Compound	Space group	Case	Theory	Remark	Result	measured
orthorhombic In5Au2SnSb	Imm2, #44	-	OFR2	-	volume 25.8 A^3/atom	-
tetragonal Cd2MgS3	I4/mmm, #139	-	r2SCAN-L	-	theoretical Eg^dir 1.946 eV	-
rhombohedral Sn2InN	R3m, #160	-	PET-OMAD-S (machine-learned potential)	without LO-TO splitting	highest-frequency Γ mode without LO–TO splitting 271 cm-1	-
trigonal TeAsI	P3m1, #156	-	HSE06+D3	-	C33 20.27 GPa; C44 8.97 GPa; Hill-averaged Poisson ratio 0.215	-
Cs4RbAuO2S	P4/mmm	-	TASK	-	effective mass of electrons 1.02 m_e	-
monoclinic C2H3AuClN	P2_1/m, #11	pressure: 0.5 GPa	SevenNet-l3i5+D3(BJ) (machine-learned potential)	without LO-TO splitting	highest-frequency Γ mode without LO–TO splitting 3028 cm-1	-
tetragonal TaMoN	P4/nmm, #129	uniaxial ε_[001] = +2%, ε⊥ = 0	r²SCAN	-	mean density of states in a window of roughly ±0.2 eV centred on EF 0.254 states/eV per atom; total energy per atom referenced to zero strain 7.305 meV atom⁻¹; uniaxial stress σ (positive in tension) 9.568 GPa	-
Ni2Mo3O8	P63mc	+1% biaxial strain in the (0001) plane	PBEsol+DMFT	doubtful: a label or description may not fit the structure that was computed	long-time d-shell moment in the paramagnet (maximum over sites) 1.876 μ_B; max. instantaneous d moment 1.923 μ_B	-
C3H3BrO2	Cmc21	-	HSE06+D3	-	b-axis lattice constant 10.73 Å; lattice parameter c 6.394 Å; density 2.273 g/cm³; average nearest-neighbor distance ⟨dNN⟩ 1.206 Å; minimum distance from H to its nearest neighbors 1.008 Å; longest H–neighbour distance in the first coordination sphere 1.101 Å	a = 6.503, b = 10.85, c = 6.429 Å (291 K, diffraction, on the paper's own axes)
orthorhombic MnCo5Ga6	Cmmm, #65	-	PBEsol	-	mean density of states in a window of roughly ±0.4 eV centred on EF 0.628 states/eV per atom; DOS spin polarization near EF -29.03 %; largest local spin magnetic moment μ_spin 1.697 μ_B	-
trigonal TeSe2	P-3m1, #164	-	rev-vdW-DF2	-	formation energy per atom -0.02 eV/atom	-
tetragonal V2Sn	I4/mmm, #139	+3% (001) biaxial strain	PBEsol	-	mean density of states in a window of roughly ±0.2 eV centred on EF 0.666 states/eV per atom; average Fermi velocity 3.113 10⁵ m/s; total energy per atom referenced to zero strain 21.81 meV atom⁻¹; average of the two in-plane principal stresses (tension taken as positive) 7.109 GPa	-
tetragonal ordered Hf0.5Ti1.5N	P4mm, #99	ε_[001] = +1.5%, uniaxial	HSE06	-	theoretical energy band gap 0.00 eV	-
cubic perovskite BaBiO3	-	-	mBEEF	-	mean density of states in a window of roughly ±0.2 eV centred on EF 0.156 states/eV per atom	-
monoclinic SO3	P2_1/c, #14	ε_[001] = +1%, uniaxial	r2SCAN+D3(BJ)	-	hole effective mass mh* harmonically averaged over directions 3.639 m_e; total energy per atom referenced to zero strain -0.145 meV atom⁻¹; uniaxial stress σ (positive in tension) 0.227 GPa	-
NbWPtCu	Pmm2	-	MS2	-	mean density of states in a window of roughly ±0.2 eV centred on EF 0.690 states/eV per atom; average Fermi velocity 3.884 10⁵ m/s	-
monoclinic PdSeBr	C2/m, #12	-	rev-vdW-DF2	-	volume 24.2 A^3/atom	-
rhombohedral CsCdN3O6	R3, #146	-	r²SCAN	doubtful	hole effective mass mh* harmonically averaged over directions 1.515 m_e	-
trigonal ZrNb3C2P2	P3m1, #156	-	HSE06	-	formation energy per atom -1.05 eV/atom	-
trigonal NaIn2LaP2	P-3m1, #164	-	PET-OMAD-S (machine-learned potential)	-	softest optical mode frequency at q = 0 (negative if unstable) 53.46 cm-1	-
rhombohedral LaFBr2	R3m, #160	cell parameters taken from LaFI2	HSE06+D3	doubtful: two programs disagree under rev-vdW-DF2	theoretical Eg^dir 5.459 eV	-
beta1-Cu3Al	-	+1.5% (110) biaxial strain	SCAN+rVV10	-	mean density of states in a window of roughly ±0.2 eV centred on EF 0.254 states/eV per atom; average Fermi velocity 12.20 10⁵ m/s; total energy per atom referenced to zero strain 2.920 meV atom⁻¹; average of the two in-plane principal stresses (tension taken as positive) 3.941 GPa	-
GaPbIO6	P312	-	PBEsol	-	volume 13.9 A^3/atom	-
tetragonal Al2GeS	I-42d, #122	pressure: 4 GPa	HSE06	-	theoretical Eg^dir 2.108 eV; hole effective mass mh* harmonically averaged over directions 0.520 m_e; median ħω of optical transitions 4.879 eV	-